DFT results

CaCoNiGe2 (space group I-4m2), -3% equibiaxial strain in (001) / PET-OMat-S (machine-learned potential) / atomic volume: 16.1 Å^3/atom
Fe2Pd7 (space group Fmmm), AFM, alternating (010) planes / DFT (r2SCAN) (remark: doubtful: it includes the strain energy of another functional's geometry) / total energy with respect to the ferromagnetically initialised solution: 64.49 meV per Fe atom
La4Ti3O12 (space group R-3), +1.6% (0001) biaxial strain, out-of-plane dimension fixed / hybrid DFT (HSE06) / calculated lowest direct bandgap: 4.444 eV [measured: unstrained La4Ti3O12 (R-3): band gap 3.95 eV (powder, diffuse reflectance onset)]
Au2InSn (space group P4/mmm) / WC / calculated bandgap energy: 0.00 eV
Ti (space group Fm-3m) / EAM (force field) / atomic volume: 17.9 Å^3/atom [measured: Ti (P63/mmc): volume 17.66 Å³/atom (diffraction)]
SbInO3 (space group Pnma) / GAM / effective mass of electrons: 0.83 m₀
TaV5Rh2 (space group P-4m2), +2% biaxial strain in the (001) plane / DFT (r2SCAN) (remark: doubtful: the average over energy may be far from the value at the Fermi level itself, and can even change the other way) / mean density of states in a window of roughly ±0.2 eV centred on E_F: 0.717 states/eV per atom
C6H3I2NSe3 (space group P-1) / HSE06+D3 / calculated lowest direct bandgap: 1.015 eV / directional harmonic mean hole mass ⟨1/m_h*⟩⁻¹: 2.100 m₀
Rb2TlAs (space group Amm2) / WC / E_form: -0.27 eV/atom
BaAu5Zn (space group I-4m2) / TASK / mean density of states in a window of roughly ±0.2 eV centred on E_F: 0.292 states/eV per atom
Sn2Si5C4Ge3 (space group R3m), under an applied pressure of 1 GPa / DFT (r2SCAN) / lattice constant a: 3.194 Å / unit cell dimension c: 78.45 Å / crystallographic density D_x: 4.628 g/cm^3 / average nearest-neighbor distance: 2.097 Å
FeCu (space group P4/mmm) / DFT (LDA) / E_form: 0.18 eV/atom [measured: FeCu (alloy, Fm-3m): formation enthalpy 25.99 kJ/mol (DSC heat of decomposition into Fe and Cu)]